First-principles data

According to DFT-PBEsol, the (010) surface of La2CoPtO6 (P21/c) (5.8 Å film) has a largest spin moment on one atom of 1.823 μB.
According to PBEsol+U, a Ti-on-Ba substitution in BaNiO3 (P6_3mc) (1 in 6) (remark: doubtful: this method may have relaxed the cell to another structure than the given one) has a largest spin moment on one atom of 0.913 μB.
According to HISS, CsYbCoS3 (Cmcm) has a largest spin moment on one atom of 2.339 μB.
According to hybrid DFT (HSE06), the (110) surface plane of TiFeIrGa (F-43m) (4.2 Å film) (remark: doubtful) has a largest spin moment on one atom of 2.890 μB.
According to hybrid DFT (HSE06), the (001) surface plane of MoSn2O6 (P4_2/mnm) (19.4 Å film) has a largest spin moment on one atom of 1.271 μB.
At the DFT (r2SCAN) level, a Re-on-Zn substitution in wolframite-type ZnMoO4 (1 in 4) (remark: doubtful: differences from other cells or methods may come from unequal k-meshes, smearings or other settings) shows a largest spin moment on one atom of 1.350 μB.
At the BEEF-vdW level, CuZrBr6 (C2) shows a largest spin moment on one atom of 0.407 μB.
According to DFT (r2SCAN), CoSO4 (Pnma) (remark: not the ground state) has a largest spin moment on one atom of 2.647 μB. In the lab, it shows an ordered moment of 3.8 μB (β, for Co, 4.2 K).
According to SCAN+rVV10, Mg2MnIBr5 (Cm) has a largest spin moment on one atom of 4.499 μB and an energy of mixing from Mg2MnI6 and Mg2MnBr6 in the P-31m structure of 7.703 meV/atom.
At the hybrid DFT (HSE06) level, the (001) surface plane of GdLuO3 (Pnma) (11.2 Å film) shows a largest spin moment on one atom of 6.936 μB.
According to hybrid DFT (HSE06), the (11-20) surface of CoSb2O6 (P-31m) (10.4 Å film) (remark: not the ground state) has a largest spin moment on one atom of 2.766 μB.
At the GAM level, the (110) surface plane of CoNi3Cu2 (P4mm) (5.2 Å film) shows a largest spin moment on one atom of 2.019 μB.
At the hybrid DFT (HSE06) level, VO2 (Cmcm) shows a largest spin moment on one atom of 1.829 μB.
At the DFT-PBEsol level, the (100) surface of Ta2VO6 (P42/mnm) (7.1 Å film) (remark: not the ground state) shows a largest spin moment on one atom of 1.836 μB.
At the vdW-DF-C09 level, SrCuF4 (I4/mcm) shows a largest spin moment on one atom of 0.000 μB.
According to hybrid DFT (HSE06), the (101) surface plane of FeIn2S4 (I-42m) (9.9 Å film) has a largest spin moment on one atom of 3.363 μB.
According to mBEEF, an atomically thin sheet of MnS2 has a largest spin moment on one atom of 3.196 μB.
At the hybrid DFT (HSE06) level, the (110) surface plane of MnGaB (Cmmm) (5.5 Å film) shows a largest spin moment on one atom of 3.462 μB.
At the TASK level, a Ge-on-O substitution in AgNCO (P2_1/m) (1 in 8) (remark: doubtful: differences from other cells or methods may come from unequal k-meshes, smearings or other settings) shows a largest spin moment on one atom of 0.515 μB.
According to DFT (LDA), P substituting for C in PbCO2Cl (C2/m) (1 in 8) (remark: doubtful: the cell's symmetry or starting geometry may have kept it from a lower structure) has a largest spin moment on one atom of 0.154 μB.
At the r2SCAN+D3(BJ) level, ordered CuBr0.5Cl1.5 (Pm) shows a largest spin moment on one atom of 0.548 μB.
According to DFT-PBEsol, ScHfCoZn (P4mm) (remark: doubtful) has a largest spin moment on one atom of 0.391 μB.
According to TASK, glaserite-type K3ErV2O8 (P-3m1) has a largest spin moment on one atom of 2.871 μB.
According to hybrid DFT (HSE06), MnBr2 (P63mc) has a largest spin moment on one atom of 4.552 μB. Measurements on MnBr2 (CdI2 type, P-3m1) find an ordered moment of 5 μB (for Mn).
According to BLYP, NaCuMnSe2 (Cm) has a largest spin moment on one atom of 4.136 μB.
At the DFT-PBEsol level, a (110) film of MnAu8Cu2 (about 8 Å thick (on the ordered crystal's own axes), with Pd for the outermost Au) (remark: doubtful: the result may have an error that comes from the set-up or the analysis) shows a largest spin moment on one atom of 4.049 μB.
According to hybrid DFT (HSE06), the (110) surface of K2Pd2CoS4 (Fmmm) (10.5 Å film) has a largest spin moment on one atom of 2.253 μB.
At the DFT-PBEsol level, CaRuO4 (I4_1/amd) shows a largest spin moment on one atom of 0.797 μB.
According to optPBE-vdW, an atomically thin sheet of NiC4N2H8O4 (C2/m) (1 layer) has a largest spin moment on one atom of 1.553 μB.
According to PBEsol+SOC, PuNiC2 (Amm2) has a largest spin moment on one atom of 4.465 μB and a largest orbital moment on one atom, in size of 2.397 μB.
According to DFT-PBEsol, Ba6Ni5O15 (R32) has a largest spin moment on one atom of 1.449 μB.
At the WC level, RbFeS2 (C2/m) shows a largest spin moment on one atom of 2.415 μB. In experiments on RbFeS2 (C2/c), the ordered moment is 1.83 μB (for Fe, ordered moment quoted from Bronger and co-workers).